compound  space group  case  functional  remark  result  measured
Ge3 Si7 V1 W4  #8  -  DFT-r2SCAN  -  calculated VBM–CBM gap 0.00 eV  -
Cd1 Cr3 Ni1 O8  #166  -  DFT-r2SCAN  -  net magnetic moment μ 0.61 μ_B/atom  -
Ni3 Pd1 Si2  #164  -  PET-OMat-S (machine-learned potential)  -  C<sub>44</sub> 59.51 GPa  -
ordered AlP<sub>0.75</sub>As<sub>0.25</sub>  #115  -  AM05  -  G<sub>H</sub> 44.59 GPa; E<sub>VRH</sub> 112.7 GPa; C<sub>11</sub> 147.7 GPa; C<sub>12</sub> 32.07 GPa; C<sub>13</sub> 59.20 GPa  -
ScF3  R-3c  -  DFT-PBE  -  wavenumber of the lowest-lying optical phonon at the Brillouin zone centre (negative if imaginary) 29.85 cm-1; average high-frequency dielectric constant 2.232; isotropically averaged refractive index n(λ → ∞) 1.494; birefringence (n<sub>e</sub> − n<sub>o</sub>) 0.000  ScF3 (Pm-3m): refractive index = 1.4 (single crystal, refractometry at 589 nm)
ordered MoS<sub>1.5</sub>Te<sub>0.5</sub>  #156  -  HSE06@PBE  -  calculated minimum vertical band gap 1.493 eV  -
Hf1 S8 Sn3  #166  +1.5% biaxial strain in the (0001) plane  DFT-PBEsol  -  a-axis length 7.431 Å; lattice parameter c 17.68 Å; crystal density 4.662 g/cc; mean NN distance 2.566 Å; min. Sn–1NN distance 2.582 Å; longest center-to-vertex distance in the Sn coordination polyhedron 2.584 Å  -
ordered Hg<sub>0.5</sub>Zn<sub>0.5</sub>Se  #156  -  DFT (LDA)  -  bulk modulus K 62 GPa  -
Si3GeN4SeO  P1  -1.5% biaxial strain in the (100) plane  DFT-r2SCAN  -  average electron effective mass 0.69 mₑ  -
hafnium monosilicide (HfSi)  #65  -  revPBE  -  DOS near E<sub>F</sub> (about ±0.2 eV) 0.477 states/eV per atom  -
ordered Zn<sub>0.25</sub>Cd<sub>0.75</sub>O  #215  -0.5% biaxial strain in the (001) plane  DFT-PBE  -  elastic strain energy 0.143 meV/atom; half-trace of the in-plane stress tensor (compression negative) -0.275 GPa  -
wurtzite MgO  P63mc  +3.6% shear strain between [1-100] and [0001]  DFT-PBE  -  ε<sub>s</sub> 6.1  unstrained MgO (phase not stated): static permittivity = 9.7 (single crystal, 77 K)
Rb4Cl3Br  Pmmm  -  RPBE  doubtful: it includes the strain energy of another functional's geometry  ΔE<sub>f</sub> -1.69 eV per atom  -
ZrMoCN  P3m1  +1.12% shear strain between [11-20] and [1-100]  DFT-PBE  -  mean NN distance 2.231 Å; min. N–1NN distance 2.237 Å; longest center-to-vertex distance in the N coordination polyhedron 2.322 Å  -
FeSi2  P4/mmm  -  PET-OMat-S (machine-learned potential)  -  ΔE<sub>f</sub> -0.39 eV per atom  formation enthalpy = -77.8 kJ/mol (tetragonal)
Ce3 Tl1  #221  -  DFT-PBEsol  -  volume per atom 26.1 Å³/atom  -